DFT results

Within HSE06 hybrid DFT, marcasite-type RuP2 (space group Pnnm) is found to have a calculated minimum direct energy gap of 1.78 eV.
As measured, HfZn2 (Fd-3m) has a volume of 16.34 Å³/atom (diffraction). HfZn2 (space group P63/mmc) was studied in DFT (PBEsol), where its atomic volume equals 15.8 Å³ per atom.
Within r2SCAN meta-GGA, Pd3Si2 (space group Cmcm) is found to have a heat of formation of -0.55 eV per atom.
Within r2SCAN meta-GGA, AgAlSi2As4 (space group I-42m) is found to have a heat of formation of -0.13 eV per atom.
Within r2SCAN meta-GGA, Al3Ti4Ta2NbO20 (space group Pnc2) is found to have a mass density of 5.70 g/cm³, an energy above the convex hull of competing phases of 35 meV atom⁻¹ and an E_coh of 6.82 eV per atom.
In experiments on Bi2O2(TeO3) (Aem2), the density is 7.78 g/cm³ (smirnite, specific gravity). Within r2SCAN+rVV10, Bi2O2(TeO3) (space group Aem2) is found to have a mass density of 7.97 g/cm³, an energy above the convex hull of competing phases of -14 meV atom⁻¹ and an E_coh of 4.06 eV per atom.
As2O2S (space group P1) was studied in r2SCAN+rVV10, where its elastic shear modulus equals 9 GPa and its modulus of elasticity equals 24 GPa.
The (310) surface of GaAl3As4 (space group P-43m) was studied in r2SCAN meta-GGA (remark: perhaps lowered by a distortion), where its surface formation energy equals 1.08 J m-2.
Within r2SCAN+rVV10, PbIn2Te3 (space group Immm) is found to have a heat of formation of -0.39 eV per atom.
MoReSi2 (space group P-6m2) was studied in r2SCAN meta-GGA, where its net magnetic moment μ equals 0.00 μ_B/atom.
LiMnF3 (space group R3c) was studied in r2SCAN+U, where its highest magnetic moment on any atom equals 4.23 Bohr magnetons, its magnetic polarization J equals 0.00 T and its E(lowest non-FM order) − E(FM) equals -15 meV per magnetic atom.
Within r2SCAN meta-GGA, Ca3LaGe4 (space group Pmm2) is found to have a mass density of 4.52 g/cm³, an energy above the convex hull of competing phases of 22 meV atom⁻¹, an E_coh of 4.01 eV per atom and a DOS at the Fermi level of 0.40 per eV per atom.
HfNb3O6 (space group R-3) was studied in HSE06 hybrid DFT, where its calculated Eg equals 2.03 eV.
In experiments on Nd3InN (Pm-3m), the volume is 24.70 Å³/atom (diffraction). inverse perovskite Nd3InN was studied in r2SCAN meta-GGA, where its atomic volume equals 25.4 Å³ per atom.
Within HSEsol, GeS (space group P63mc) (remark: without LO-TO splitting) is found to have a highest-frequency Γ mode without LO–TO splitting of 405 cm-1.
Within r2SCAN+rVV10, RaGe2Te5 (space group Fd-3m) is found to have a heat of formation of -0.50 eV per atom.
CuInGaPSe2 (space group Imm2) was studied in r2SCAN+rVV10, where its bulk modulus equals 72 GPa.
Within r2SCAN+rVV10, Bi9Sb4As3 (space group R-3m) is found to have an elastic shear modulus of 36 GPa and a modulus of elasticity of 90 GPa.
Within r2SCAN, from the Fermi surface, Zr4O5N (space group P-42m) is found to have an average plasma frequency of 2.97 eV.
Within r2SCAN meta-GGA, SrGaO3 (space group Pm-3m) is found to have a bulk modulus of 151 GPa.
Within r2SCAN meta-GGA, Re3Ir (space group P63/mmc) is found to have an atomic volume of 14.5 Å³ per atom.
Sc2TcNi(102) surface (space group P4/mmm) was studied in r2SCAN meta-GGA, where its surface formation energy equals 1.77 J m-2.
Within HSE06 hybrid DFT, Ga4SnO8 (space group C2/m) is found to have a phonon thermal conductivity in the direction of highest conductivity at 300 K from HSE06 Boltzmann transport calculations of 19.51 W/mK.
CsYMnS3 (space group Cmcm) was studied in r2SCAN+rVV10, where its atomic volume equals 27.2 Å³ per atom.
Within r2SCAN meta-GGA, ScPtAl2 (space group Cmcm) is found to have a heat of formation of -1.05 eV per atom.
cristobalite-type BPO4 was studied in DD-r2SCANH, where its energy by which the lowest direct gap exceeds the band gap with the DD-r2SCANH functional equals 0.34 eV.
SbAsTe3 (space group P21/m) was studied in HSE06 hybrid DFT (remark: without spin-orbit coupling), where its calculated Eg equals 0.20 eV.
Within r2SCAN+rVV10, AuGaSe2 (space group Ibam) is found to have a bulk modulus of 30 GPa.
Cs3NaZr2Te3I6 (space group P63/mmc) was studied in r2SCAN+rVV10, where its net magnetic moment μ equals 0.00 μ_B/atom.
Within r2SCAN meta-GGA, Sc3Hf3Os4Ir2 (space group P-3m1) is found to have a mass density of 14.99 g/cm³, an energy above the convex hull of competing phases of 21 meV atom⁻¹, an E_coh of 7.33 eV per atom and a DOS at the Fermi level of 0.17 per eV per atom.
Within r2SCAN meta-GGA, the (103) surface of Cd2SeS (space group I-42d) is found to have a surface formation energy of 0.58 J m-2.
AuAlO2 (space group R-3m) (temperature: 300) was studied in r2SCAN meta-GGA, where its largest eigenvalue of κ_lat (r2SCAN, phonon BTE, T = 300 K) equals 40.30 W/mK, its direction-averaged phonon thermal conductivity of the isotopically pure crystal at 300 K from the Boltzmann transport equation with r2SCAN equals 38.42 W/mK, its four-phonon scattering fraction for heat-carrying modes at 300 K from the Boltzmann transport equation with r2SCAN equals 12.5 %, its phonon MFP at 50% of cumulative κL at 300 K from the Boltzmann transport equation with r2SCAN equals 47.3 nm, its BTE-calculated LTC along the a axis at 300 K using r2SCAN equals 40.30 W/mK and its lattice contribution to the thermal conductivity along b at 300 K (Boltzmann transport, r2SCAN meta-GGA) equals 40.30 W/mK.